First-principles data

Compound; Space group; Case; Method; Remark; Result; measured
cubic InPd3; Pm-3m; +3.6% (110) biaxial strain, out-of-plane dimension fixed; r²SCAN; -; "average distance from each atom to its closest neighbor 2.832 Å; shortest center-to-vertex distance in the Pd coordination polyhedron 2.832 Å; distance from palladium to the furthest atom in its first coordination sphere 2.934 Å"; -
monoclinic ordered Ga0.75Al0.25As; Cm; -; GGA-PBEsol; -; atomic volume 23 Å^3/atom; -
monoclinic Mo2ZnMgO8; P2; -; GGA-PBEsol; -; "G_Hill 43.25 GPa; E_VRH 118.0 GPa; isotropic Poisson ratio (VRH) 0.364; aggregate compressional wave velocity VP 6.225 km s⁻¹; polycrystalline transverse sound velocity 2.877 km s⁻¹"; -
Cd5SSe3Te; R3m; -; r²SCAN; -; theoretical Eg 0.0 eV; -
orthorhombic ordered Ti0.25Zr0.75Co; Pmmm; -; MACE-MPA-0 (machine-learned potential); without LO-TO splitting; highest Γ-point phonon frequency 214 1/cm; -
cubic Pd7Co; Fm-3m; -; GGA-PBEsol; -; net magnetization 0.5 Bohr magnetons per atom; -
hexagonal ordered GaTe0.5Se0.5; P-6m2; -; vdW-DF2; doubtful: the k-points may have missed a band edge, or a crossing of bands; theoretical Eg 0.1 eV; GaTe0.5Se0.5 (alloy, monoclinic, C2/m): band gap = 1.8 eV (nanostructure, photoluminescence)
Ba4ZrTaRu2O12; R-3m; -1% biaxial strain in the (0001) plane; r2SCAN+D3(BJ); -; net magnetization 0.1 Bohr magnetons per atom; -
cubic SnFeNbLi; F-43m; (001) plane strained biaxially by +1%; r²SCAN; -; atomic volume 15 Å^3/atom; -
rhombohedral CrP2Se6; R3; (0001) plane strained biaxially by -3%; rev-vdW-DF2; -; "average DOS within approximately ±0.2 eV of the Fermi level 0.498 states/eV per atom; spin polarization near the Fermi level 68.80 %; highest spin moment of any atom 2.533 μ_B; E_strained − E_unstrained 11.60 meV atom⁻¹; avg. in-plane stress (+ = tension) -2.631 GPa"; -
In3GaPAs3; P3m1; -1.5% biaxial strain in the (0001) plane; r²SCAN; -; "a 4.132 Å; c-axis length 13.94 Å; density ρ 5.397 g cm⁻³; average distance from each atom to its closest neighbor 2.529 Å; shortest center-to-vertex distance in the P coordination polyhedron 2.542 Å; distance from phosphorus to the furthest atom in its first coordination sphere 2.552 Å"; -
GaBN2; P-4m2; +1% uniaxial strain along [110]; r²SCAN; -; "E_strained − E_unstrained 0.799 meV atom⁻¹; uniaxial stress (tension positive) 3.321 GPa"; -